Simulation summary

Compound & Space group & Case & Functional & Remark & Result & experiment \\
\hline
AlIn$_{4}$N$_{5}$ & #119 & - & r²SCAN & - & theoretical bandgap 0.40 eV & - \\
VMo$_{2}$Ti & #216 & - & HSE06 & - & V/N 14.9 Å3/atom & - \\
Cu$_{2}$STe & #115 & - & PBEsol & - & lowest q = 0 optical phonon frequency ν$_{opt}$ (minus sign if imaginary) 71.00 1/cm & - \\
MnBaN$_{3}$ & #63 & - & HISS+SOC & - & density of electronic states g(E) within roughly 0.2 eV on either side of the Fermi level 0.147 states/eV per atom & - \\
Ba4MgSn & P4/mmm & - & LAK & - & density of electronic states g(E) within roughly 0.2 eV on either side of the Fermi level 0.707 states/eV per atom & - \\
Nb$_{2}$Ta$_{4}$C$_{3}$ & #156 & - & LDA & - & formation energy from the elements -0.62 eV per atom & - \\
Pb$_{2}$SeTe & #12 & - & optB86b-vdW & doubtful: it includes the strain energy of another functional's geometry & formation energy from the elements -0.47 eV per atom & - \\
OsFeMn$_{2}$Si$_{8}$ & #139 & - & AM05 & - & theoretical bandgap 0.00 eV & - \\
Ca4H3F5 & P-43m & - & r²SCAN & - & hole effective mass (harmonic mean over directions) 2.185 m_e; Hill shear modulus 40.67 GPa; E$_{VRH}$ 102.6 GPa; highest phonon frequency at q = 0 for the cell used in the calculation 993.7 1/cm; CaF$_{2}$–CaH$_{2}$ mixing energy (Fm$\bar{3}$m endmembers as reference) 7.030 meV/atom; Poisson's ratio (Voigt–Reuss–Hill average) 0.262 & - \\
barium hexafluorostannate & Fm-3m & (001) in-plane biaxial strain of +1.6%, no out-of-plane cell relaxation & PBEsol+D3 & - & strain energy per atom 4.403 meV/atom; mean in-plane stress σ$_{∥}$ (positive = tensile) 1.765 GPa & - \\
HgCs$_{2}$F$_{5}$ & #123 & - & HSE06 & - & V/N 24.3 Å3/atom & - \\
Ti & P6/mmm & - & MS-PBEl & - & V/N 17.2 Å3/atom & Ti (P63/mmc): volume = 17.66 Å³/atom (diffraction) \\
CsSeO4 & P-1 & - & HSE06 & - & formation energy from the elements -0.94 eV per atom & - \\
ScAgSeTe & R-3m & at 0.5 GPa & r²SCAN & - & V/N 24.7 Å3/atom & - \\
Pb$_{5}$SSe$_{2}$Te$_{2}$ & #166 & - & PBEsol & - & stiffness matrix element C33 71.79 GPa; stiffness matrix element C44 47.23 GPa; Poisson's ratio (Voigt–Reuss–Hill average) 0.260; speed of sound (longitudinal, polycrystalline) 3.293 km s⁻¹; isotropic aggregate V$_{S}$ 1.875 km s⁻¹; θ$_{D}$^el 200.3 K & - \\
ThCr2Si2-type Co$_{2}$SrSi$_{2}$ & - & +1% (001) biaxial strain & r2SCAN+rVV10 & - & V/N 16.4 Å3/atom & - \\
AgBPbO4 & I-4 & - & r²SCAN & - & crystal density 6.633 g cm⁻³; average nearest-neighbor distance 1.682 Å; lattice parameter a 5.270 Å; c-axis length 7.030 Å; average distance from the Pb site to its 4 nearest neighbors 2.105 Å & - \\
AlPd$_{5}$Hf & #123 & - & rSCAN & - & density of electronic states g(E) within roughly 0.2 eV on either side of the Fermi level 0.169 states/eV per atom & - \\
Al$_{3}$Ga$_{3}$P$_{2}$Sb$_{4}$ & #156 & uniaxial [11$\bar{2}$0] strain of +1.5% & r²SCAN & - & lattice parameter a 4.178 Å; c-axis length 20.68 Å; crystal density 4.414 g cm⁻³; average nearest-neighbor distance 2.515 Å; distance from aluminum to the closest atom in its first coordination shell 2.385 Å; distance from aluminum to the furthest atom in its first coordination sphere 2.678 Å & - \\
yttrium niobate (YNbO$_{4}$) & #141 & - & MACE-MPA-0 (machine-learned potential) & without LO-TO splitting & ω$_{max}$(Γ) 873 1/cm & YNbO4 (M fergusonite (monoclinic), C2/c): highest zone-centre phonon = 832 cm⁻¹ (Raman-active modes only, Raman spectroscopy) \\
PdPt$_{2}$Rh & #123 & - & HSE06 & - & lowest q = 0 optical phonon frequency ν$_{opt}$ (minus sign if imaginary) 76.02 1/cm & - \\
PbSi$_{7}$C$_{2}$Ge$_{6}$ & #44 & - & r²SCAN & without LO-TO splitting & ω$_{max}$(Γ) 631 1/cm & - \\
GaCoIr$_{2}$ & #123 & - & PBEsol & not the ground state & stiffness matrix element C33 395.0 GPa; stiffness matrix element C44 157.6 GPa; highest spin magnetic moment among all atomic sites 1.137 μB & - \\
NaScGeO4 & I-4 & - & HSE06 & - & theoretical bandgap 5.73 eV & - \\